When Au3Li7 (space group C2/m) is calculated with DFT (PBEsol), the density of states within about 0.2 eV of the Fermi level is 0.326 states/eV per atom.

When A15 Nb3Si (space group Pm-3n) (-0.75% biaxial strain in the (001) plane) is calculated with DFT (r2SCAN), the density of states within about 0.2 eV of the Fermi level is 1.216 states/eV per atom, the energy relative to the unstrained cell is 1.508 meV/atom and the mean in-plane stress, positive in tension is -2.172 GPa.

We ran DFT (LDA) on CsCl-type RhIn (space group Pm-3m) (+1.5% biaxial strain in the (001) plane) and found that its density of states within about 0.2 eV of the Fermi level is 0.549 states/eV per atom and its mean Fermi velocity is 4.007 10⁵ m/s.

We ran vdW-DF2 on Ta4CuAgGa2 (space group Pm, #6) and found that its density of states within about 0.2 eV of the Fermi level is 0.498 states/eV per atom.

We ran hybrid DFT (HSE06) on WCu8 (space group I4/mmm, #139) (on the lattice of WNi8) and found that its density of states within about 0.2 eV of the Fermi level is 0.369 states/eV per atom.

We ran hybrid DFT (HSE06) on SnCd3Se4 (space group I4/mmm, #139) and found that its density of states within about 0.2 eV of the Fermi level is 0.095 states/eV per atom.

When GdMn2Si2 (space group I4/mmm, #139) (-0.8% biaxial strain in the (001) plane) is calculated with optPBE-vdW, the density of states within about 0.2 eV of the Fermi level is 0.586 states/eV per atom, the spin polarisation near the Fermi level is -9.78 %, the largest spin moment on one atom is 6.743 μB, the energy relative to the unstrained cell is 1.445 meV/atom and the mean in-plane stress, positive in tension is -1.803 GPa.

When Hf2AuAl (space group I4/mmm, #139) is calculated with hybrid DFT (HSE06), the density of states within about 0.2 eV of the Fermi level is 0.656 states/eV per atom and the mean Fermi velocity is 5.485 10⁵ m/s.

We ran DFT (PBEsol) on Y2Ni4AlSi3 (space group P-4m2, #115) (-0.8% biaxial strain in the (001) plane) (remark: doubtful) and found that its density of states within about 0.2 eV of the Fermi level is 0.544 states/eV per atom.

When MnCr2SnSe6 (space group R3, #146) is calculated with TM, the density of states within about 0.2 eV of the Fermi level is 0.262 states/eV per atom, the spin polarisation near the Fermi level is 39.75 % and the largest spin moment on one atom is 4.195 μB.

When FeCo2Rh (space group Pmm2, #25) is calculated with v2-sregTM (remark: not the ground state), the density of states within about 0.2 eV of the Fermi level is 0.975 states/eV per atom, the mean Fermi velocity is 2.929 10⁵ m/s, the spin polarisation near the Fermi level is -27.70 % and the largest spin moment on one atom is 2.705 μB.

When NiRuCu3 (space group Imm2, #44) (+2.25% shear strain between [010] and [100]) is calculated with HISS, the density of states within about 0.2 eV of the Fermi level is 0.452 states/eV per atom, the energy relative to the unstrained cell is 2.008 meV/atom and the shear stress is 2.473 GPa.

We ran DFT (PBEsol) on BaAgZn6 (space group P4/mmm, #123) and found that its density of states within about 0.2 eV of the Fermi level is 0.501 states/eV per atom.

When BaMgCu (space group P4/nmm, #129) (+2% biaxial strain in the (001) plane, other dimensions held) is calculated with DFT (LDA), the density of states within about 0.2 eV of the Fermi level is 0.771 states/eV per atom.

When Re6IrCo (space group P4/mmm, #123) (on the lattice of Mn6IrCo) is calculated with DFT (r2SCAN), the density of states within about 0.2 eV of the Fermi level is 0.577 states/eV per atom.

We ran optB86b-vdW on Zr2CoNiSi2 (space group C2/m) (+1.5% uniaxial strain along [100], other dimensions held) and found that its density of states within about 0.2 eV of the Fermi level is 0.625 states/eV per atom.

We ran DFT (PBEsol) on VAu5Ag2 (space group I4/mmm, #139) and found that its density of states within about 0.2 eV of the Fermi level is 0.697 states/eV per atom, its spin polarisation near the Fermi level is 51.41 % and its largest spin moment on one atom is 2.241 μB.

We ran hybrid DFT (HSE06) on Ba2Zn2Ge (space group C2/c) (on the lattice of Ba2Zn2Sn) (remark: doubtful) and found that its density of states within about 0.2 eV of the Fermi level is 0.529 states/eV per atom.

When Mn2Pt5Co (space group P3m1, #156) is calculated with MS0, the density of states within about 0.2 eV of the Fermi level is 0.658 states/eV per atom, the spin polarisation near the Fermi level is 29.45 % and the largest spin moment on one atom is 3.989 μB.

When WPd6Ga (space group P4/mmm, #123) is calculated with LDA (VWN), the density of states within about 0.2 eV of the Fermi level is 0.717 states/eV per atom.

When TaVSSe3 (space group P3m1, #156) (on the lattice of TaSnSSe3) is calculated with DFT (LDA), the density of states within about 0.2 eV of the Fermi level is 0.706 states/eV per atom, the spin polarisation near the Fermi level is 41.51 % and the largest spin moment on one atom is 1.164 μB.

When Pt2Ga (space group P63/mmc) is calculated with optB88-vdW, the density of states within about 0.2 eV of the Fermi level is 0.287 states/eV per atom.

We ran WC on CuIn2Bi (space group R3m, #160) (at 3 GPa) and found that its density of states within about 0.2 eV of the Fermi level is 0.421 states/eV per atom and its mean Fermi velocity is 9.441 10⁵ m/s.

When HgIrLi2 (space group I4/mmm) is calculated with hybrid DFT (HSE06), the density of states within about 0.2 eV of the Fermi level is 0.279 states/eV per atom.

When PrFeSiGe (space group Amm2, #38) is calculated with DFT (PBEsol), the density of states within about 0.2 eV of the Fermi level is 1.815 states/eV per atom, the spin polarisation near the Fermi level is 73.08 % and the largest spin moment on one atom is 1.983 μB.

When PdNi2 (space group C2/m) (on the lattice of CoNi2) is calculated with DFT (PBEsol), the density of states within about 0.2 eV of the Fermi level is 1.433 states/eV per atom, the spin polarisation near the Fermi level is -72.25 % and the largest spin moment on one atom is 0.672 μB.

We ran DFT (PBEsol) on Ta4IrZn3 (space group Pmmm, #47) and found that its density of states within about 0.2 eV of the Fermi level is 0.514 states/eV per atom.

When Mg3NbAu4 (space group P4/mmm, #123) is calculated with OFR2, the density of states within about 0.2 eV of the Fermi level is 0.404 states/eV per atom.

We ran DFT (r2SCAN) on YNi4Cd (space group F-43m, #216) (-1% biaxial strain in the (001) plane) and found that its density of states within about 0.2 eV of the Fermi level is 0.655 states/eV per atom, its energy relative to the unstrained cell is 2.139 meV/atom and its mean in-plane stress, positive in tension is -2.304 GPa.

We ran mBEEF on Sn3S2Te4 (space group P3m1) (+4.5% uniaxial strain along [11-20]) and found that its density of states within about 0.2 eV of the Fermi level is 0.427 states/eV per atom.

When B4N2PSb (space group Cm, #8) (-3% biaxial strain in the (100) plane, other dimensions held) is calculated with DFT (LDA), the density of states within about 0.2 eV of the Fermi level is 0.110 states/eV per atom.

Experiment gives UAu2 (P6/mmm) an ordered moment of 1 μB (for U, 2 K, magnetometry and neutron diffraction). When UAu2 (space group P6/mmm, #191) is calculated with BEEF-vdW (remark: not the ground state), the density of states within about 0.2 eV of the Fermi level is 1.717 states/eV per atom, the mean Fermi velocity is 2.122 10⁵ m/s, the spin polarisation near the Fermi level is 47.94 % and the largest spin moment on one atom is 2.826 μB.